DFT results

C15 LaPt2 (Fd-3m); r²SCAN; lattice parameter a 7.837 Å; vs expt.: a = 7.781 Å (diffraction)
EuMg$_{2}$Sb$_{2}$ (P-3m1), using the r2SCAN-rVV10 relaxed structure; B3LYP; computed band gap 1.6 eV
Li$_{2}$EuGeS$_{4}$ (I-42m); GGA-PBEsol; formation energy from the elements -1.3 eV per atom
sulvanite Cu$_{3}$VS$_{4}$ (P-43m); HSE06+D3 (remark: the highest polar mode's); frequency of the q = 0 transverse optical mode 467 cm-1
chalcopyrite copper gallium sulfide; revPBE+D3; formation energy from the elements -0.6 eV per atom
RbPb$_{2}$Cl$_{5}$ (P2$_{1}$/c); PBE0; cell volume per atom 30 Å³/atom
tetragonal CsPb$_{2}$Br$_{5}$, using the r2SCAN-rVV10 relaxed structure; r²SCAN0; computed band gap 4.8 eV; vs expt.: optical gap 3.26 eV (tetragonal, powder, UV-visible absorption spectroscopy)
yttrium barium copper oxide (Pmmm); revPBE; effective isotropic shear modulus μ 48.8 GPa; polycrystalline Young's modulus E 125 GPa; orientation-averaged Poisson's ratio 0.279; elastic stiffness c11 195 GPa; elastic stiffness c12 106 GPa; elastic stiffness c13 49.3 GPa; vs expt.: shear modulus 38.9 GPa (207 K, bulk YBCO with microcracks), Young's modulus 157.9 GPa (powder, 0 K, ultrasonic pulse-echo), Poisson's ratio 0.21 (ceramic, oxygen content 7-x)
silver chromate (Pnma); r²SCAN+D3 (remark: D3 may have made this false); cell volume per atom 13 Å³/atom; vs expt.: volume 13.99 Å³/atom (diffraction)
perovskite potassium cobalt fluoride (Pm-3m); AM05 (remark: in its own antiferromagnetic order); net spin moment 0.0 μB/atom
HoN (Fm-3m); BEEF-vdW (remark: 4f levels left out); computed band gap 0.2 eV; vs expt.: HoN (Fm-3m): smallest direct gap 1.48 eV (film, optical spectroscopy)
cubic zinc selenide; vdW-DF2; frequency of the q = 0 transverse optical mode 175 cm-1; vs expt.: zone-centre TO phonon 207 cm⁻¹ (zincblende, 298 K, Raman scattering)
K$_{4}$Si$_{23}$ clathrate; PBE0; formation energy from the elements 0.0 eV per atom
BaCu$_{2}$GeS$_{4}$ (P3$_{1}$21); r²SCAN-L; cell volume per atom 22 Å³/atom; vs expt.: BaCu2GeS4 (P31): volume 21.65 Å³/atom (diffraction)
olivine-type lithium magnesium phosphate; r²SCAN; ε(0) 7; vs expt.: static permittivity 6.4 (ceramic, sintered at 950 C for 2 h)
Pb2MnO4 (P-421c); revPBE+D3; cell volume per atom 15 Å³/atom; vs expt.: volume 14.98 Å³/atom (diffraction)
potassium hydroxide (P2$_{1}$/c); r²SCAN0; computed lowest direct bandgap 6.80 eV
ZnTe (F-43m); RPBE; ε(0) 12; vs expt.: static permittivity 9.67 (sphalerite)
gadolinium hexaboride (Pm-3m); PBE0; formation energy from the elements -0.4 eV per atom
boron antimonide (F-43m); PBE+D3; formation energy from the elements 0.3 eV per atom
tetragonal TlSe (I4/mcm), on the r2SCAN+rVV10 structure; QSGW with the vertex; computed lowest direct bandgap 1.46 eV; vs expt.: smallest direct gap 0.99 eV (in the basal plane, polarised optical measurement)
Bi7O5F11 (C2), on the r2SCAN structure; CAM-B3LYP; computed band gap 8.2 eV; vs expt.: band gap 4.05 eV (UV-vis diffuse reflectance)
HgIn2Te4 (I-42m); r²SCAN+D4; effective isotropic shear modulus μ 14.7 GPa; polycrystalline Young's modulus E 37.7 GPa; orientation-averaged Poisson's ratio 0.281; elastic stiffness c11 41.8 GPa; elastic stiffness c12 27.2 GPa; elastic stiffness c13 20.7 GPa; vs expt.: C11 43.1 GPa (defect stannite, single crystal, 77 K or room temperature, ultrasonic pulse superposition), C12 25.4 GPa (defect stannite, single crystal, 77 K or room temperature, ultrasonic pulse superposition), C13 21.8 GPa (defect stannite, single crystal, 77 K, ultrasonic)
hexagonal tantalum disilicide; PET-OMATPES (a learned potential that was trained on r²SCAN), at its own relaxed structure and not DFT's; cell volume per atom 14 Å³/atom; vs expt.: volume 14.47 Å³/atom (diffraction)
AlB2-type zirconium diboride (P6/mmm); r²SCAN+D4; elastic stiffness c33 449 GPa; elastic stiffness c44 263 GPa; elastic stiffness c66 266 GPa; vs expt.: C33 436.1 GPa (single crystal, 300 K), C44 247.5 GPa (single crystal, 300 K), C66 255.4 GPa (single crystal, 300 K, rectangular parallelepiped resonance)
B11 TiAg (P4/nmm); revTPSS; formation energy from the elements -0.1 eV per atom; vs expt.: formation enthalpy -3.199 kJ/mol (powder, direct synthesis calorimetry)
jadarite (NaLiHSiB$_{3}$O$_{8}$); rVV10; effective isotropic shear modulus μ 36.3 GPa; polycrystalline Young's modulus E 90.8 GPa; orientation-averaged Poisson's ratio 0.249; elastic stiffness c11 127 GPa; elastic stiffness c12 32.6 GPa; elastic stiffness c13 16.9 GPa
NaBrO3 (P213); SCAN; lattice parameter a 6.623 Å; vs expt.: a = 6.71 Å (gamma-irradiated to 14.84 Mrad, X-ray symmetric focusing camera)
cadmium stannate (Pbam); SCAN; lattice parameter a 5.573 Å; unit cell dimension b 9.956 Å; lattice parameter c 3.191 Å; vs expt.: a = 5.546, b = 9.888, c = 3.193 Å (diffraction, on the paper's own axes)
thallium vanadium sulfide (I-43m); vdW-DF3-opt2; lattice parameter a 7.516 Å; vs expt.: a = 7.504 Å (diffraction)
SrB6 (Pm-3m); HSEsol; cell volume per atom 10 Å³/atom
α-lithium metaborate; PBE0; computed band gap 7.9 eV; vs expt.: optical gap 7.56 eV (vacuum-UV transmission cutoff)